{"compound": "FeLi2O3", "space_group": "No. 43", "method": "r2SCAN+U", "volume [Å³/atom]": 8.5}
{"compound": "NiMnThGe2", "space_group": "No. 131", "method": "r2SCAN", "volume [Å³/atom]": 17.7}
{"compound": "C12N2Br2F8", "space_group": "No. 15", "method": "r2SCAN+rVV10", "volume [Å³/atom]": 13.5, "lab value": "volume 14.11 Å³/atom (100 K, diffraction)"}
{"compound": "Al2GaCoO6", "space_group": "No. 146", "method": "r2SCAN+U", "volume [Å³/atom]": 8.8}
{"compound": "sodium tetrafluoroscandate (NaScF4)", "space_group": "No. 143", "method": "PBEsol", "volume [Å³/atom]": 10.6, "lab value": "NaScF4 (P31): volume 12.50 Å³/atom (293 K, diffraction)"}
{"compound": "HfPd2Cd", "space_group": "Fm-3m", "method": "r2SCAN", "volume [Å³/atom]": 17.3}
{"compound": "MoMgRa2O6", "space_group": "No. 225", "method": "r2SCAN+rVV10", "volume [Å³/atom]": 13.8}
{"compound": "Mn3Cu3SiP2", "space_group": "P-62m", "method": "r2SCAN", "volume [Å³/atom]": 13.2}
{"compound": "lithium rubidium molybdate (RbLiMoO4)", "space_group": "No. 198", "method": "r2SCAN", "volume [Å³/atom]": 19.0}
{"compound": "Ti2BO4", "space_group": "No. 227", "method": "PBE", "volume [Å³/atom]": 8.8}
{"compound": "PdTlCl3", "space_group": "No. 63", "method": "HSE06", "volume [Å³/atom]": 25.1}
{"compound": "AuRb2Sb", "space_group": "No. 63", "method": "r2SCAN+rVV10", "volume [Å³/atom]": 36.5}
{"compound": "BeZrB", "space_group": "No. 187", "method": "PBE", "volume [Å³/atom]": 11.7}
{"compound": "LaB2O4Cl", "space_group": "No. 5", "method": "PBEsol", "volume [Å³/atom]": 13.3, "lab value": "LaB2O4Cl (P-1): volume 13.53 Å³/atom (diffraction)"}
{"compound": "tricarbon tetranitride (C3N4)", "space_group": "No. 160", "method": "r2SCAN+rVV10", "volume [Å³/atom]": 9.8}
{"compound": "Sc2ZrAl", "space_group": "I4/mmm", "method": "r2SCAN", "volume [Å³/atom]": 21.4}
{"compound": "Li4PO4F", "space_group": "No. 82", "method": "r2SCAN", "volume [Å³/atom]": 9.6}
{"compound": "W2OsB2", "space_group": "Immm", "method": "r2SCAN", "volume [Å³/atom]": 11.3}
{"compound": "YLuF6", "space_group": "No. 2", "method": "r2SCAN", "volume [Å³/atom]": 13.0}
{"compound": "Hg2SnSe4", "space_group": "Pmn21", "method": "r2SCAN", "volume [Å³/atom]": 29.6, "lab value": "Hg2SnSe4 (I-4): volume 27.55 Å³/atom (diffraction)"}
{"compound": "CrMnAs2", "space_group": "Pmc21", "method": "PBE", "volume [Å³/atom]": 14.8}
{"compound": "SnRu3", "space_group": "No. 223", "method": "r2SCAN", "volume [Å³/atom]": 15.7}
{"compound": "LuLaSe3", "space_group": "No. 63", "method": "vdW-DF3-opt2", "volume [Å³/atom]": 26.2}
{"compound": "SnCs2I2Cl2", "space_group": "No. 55", "method": "HSEsol", "volume [Å³/atom]": 42.1}
{"compound": "LaSrO2Br", "space_group": "No. 65", "method": "r2SCAN+D3", "volume [Å³/atom]": 22.3}
{"compound": "Ir2RhCoFe4", "space_group": "No. 166", "method": "r2SCAN", "volume [Å³/atom]": 13.1}
{"compound": "ReLiO2F4", "space_group": "No. 113", "method": "r2SCAN+rVV10", "volume [Å³/atom]": 11.8}
{"compound": "Ta2TeSe3", "space_group": "No. 156", "method": "optB86b-vdW", "volume [Å³/atom]": 23.0}
{"compound": "sodium magnesium trifluoride (NaMgF3)", "space_group": "No. 62", "method": "r2SCAN+rVV10", "volume [Å³/atom]": 10.9, "lab value": "volume 11.23 Å³/atom (225 K, diffraction)"}
{"compound": "Cs2BaC2O6", "space_group": "No. 166", "method": "r2SCAN+rVV10", "volume [Å³/atom]": 18.0}
{"compound": "MnCdMgTe3", "space_group": "No. 156", "method": "r2SCAN", "volume [Å³/atom]": 33.5}
{"compound": "In3Li3Cs2O7", "space_group": "No. 157", "method": "r2SCAN", "volume [Å³/atom]": 14.1}